Co2 In1 Y6 [Immm, no. 71] was studied in DFT-r2SCAN, where its bulk elastic modulus equals 54 GPa.

In the lab, Cu2MnGeS4 (Pmn21) shows an ordered moment of 4.3 μB (for Mn, neutron diffraction). orthorhombic Cu2MnGeS4 was studied in DFT-r2SCAN, where its maximum local moment m_max equals 4.15 μ_B, its Js equals 0.00 T and its E(lowest non-FM order) − E(FM) equals -7 meV per magnetic atom.

The (100) surface plane of B2 Mg1 O4 [C2/c, no. 15] was studied in r²SCAN+rVV10, where its surface energy γ equals 0.7 J m⁻².

Within linear response in PBEsol, In5 Y3 [Cmcm, no. 63] is found to have an electron-phonon coupling strength of 0.37.

Within r²SCAN+rVV10, K1 Nb1 O5 Ti1 [Pnma, no. 62] is found to have a bulk elastic modulus of 81 GPa.

Within DFT-HSE06, BaSe3 [P-421m] is found to have a ΔEf of -1.2 eV per atom.

Within r²SCAN+rVV10, CuZn3Te4 [P-43m] is found to have an atomic volume of 27 Å³ per atom.

The (221) surface plane of Mg6 Pd1 [Cmcm, no. 63] was studied in DFT-r2SCAN, where its surface energy γ equals 0.9 J m⁻².

Within r²SCAN+rVV10, the (100) surface plane of As1 Ni1 Ta2 [P21/m, no. 11] (NM calculation) is found to have a workfunction of 4.5 eV.

B1 Cu3 O5 [P21/c, no. 14] was studied in r²SCAN+U, where its magnetic moment equals 0.0 Bohr magnetons per atom.

Within vdW-DF-cx, Sc2BiSe [P63/mmc] is found to have a magnetic moment of 0.0 Bohr magnetons per atom.

Within HSE06, on the structure from r²SCAN, of the electrons alone, at long wavelengths, VO [Pmmn] is found to have a birefringence of 0.122 and a refractive index n of 2.399.

Within the spin-polarised Bethe-Salpeter equation (on G0W0's levels from HSE06), Ba3 Cr1 O5 [I4/mcm, no. 140] is found to have a lowest d-d exciton energy (BSE) of 0.90 eV.

Bi2 Hf4 Ni1 [I4/mcm, no. 140] was studied in DFT-r2SCAN, where its bulk elastic modulus equals 89 GPa.

HfMn2 [P63/mmc] was studied in DFT-r2SCAN, where its maximum local moment m_max equals 3.19 μ_B, its Js equals 0.00 T, its abs((N_↑ − N_↓)/(N_↑ + N_↓)) at EF equals 0.00 % and its E(lowest non-FM order) − E(FM) equals -199 meV per magnetic atom.

Ba1 Gd1 Pd4 Si4 [P4/mmm, no. 123] was studied in DFT-r2SCAN, where its volumetric mass density equals 7.21 g/cm^3, its energy relative to competing phases equals 66 meV per atom, its atomisation energy per atom equals 4.91 eV per atom and its electronic DOS g(EF) equals 0.50 per eV per atom.

Ga4 Hg1 Sb4 Te1 [R3m, no. 160] was studied in Boltzmann equation in r²SCAN+rVV10, where its relative coherence contribution to the lattice thermal conductivity at 300 K (BTE, r2SCAN) equals 3.00 %, its 300 K lattice thermal conductivity (LTC) in the lowest-κ direction from r2SCAN Boltzmann transport calculations equals 1.02 W/mK, its average relative linewidth ⟨Γ/ω⟩ at 300 K from the r2SCAN phonon Boltzmann equation equals 2.80 % and its κl,avg (300 K, phonon BTE, r2SCAN) equals 3.12 W/mK.

Ba2 Ge1 P2 [P21/c, no. 14] was studied in r²SCAN+rVV10, where its computed band-gap energy equals 0.7 eV.

Cu1 Hg2 In1 S4 [I-42m, no. 121] was studied in DFT-r2SCAN, where its shear modulus μ equals 20 GPa and its Young's modulus equals 53 GPa.

Within an index that was given by hand, Ga1 Pd2 Te1 [P21/c, no. 14] (gap: HSE06, wavelength: 365, period: 100, width: 30, height: 150) (remark: with an index that was given by hand) is found to have a WGP ER (λ = 365 nm) of 25.9 dB, a wire-grid polarizer transmittance at 365 nm of 66 %, a thin-film refractive index (n) at λ = 365 nm of 2.05 and an imaginary refractive index k of the film at 365 nm of 2.68.

The (510) surface plane of Ni3 Sn4 [C2/m, no. 12] (NM calculation) was studied in DFT-r2SCAN, where its workfunction equals 4.5 eV.

Within DFT-r2SCAN, the (0001) surface of Ni3InGe2 [P6/mmm] (no spin) is found to have a surface energy γ of 1.3 J m⁻².

Within spin-polarised G₀W₀@HSE06 (with PBEsol+U's spin-orbit coupling added), Mo1 O6 V3 [R3, no. 146] (start: HSE06) is found to have a SOC-corrected G₀W₀ bandgap (HSE06 starting point) of 2.04 eV, an energy separation between spin-up and spin-down conduction band minima from one-shot GW on HSE06 with spin-orbit interaction of 0.00 eV and a HSE06+G0W0+SOC energy of the lowest empty d level relative to the conduction band minimum of 0.00 eV.

Within r²SCAN+rVV10, the (10-11) surface plane of Ir1 Ta8 [R-3, no. 148] is found to have a surface energy γ of 3.3 J m⁻².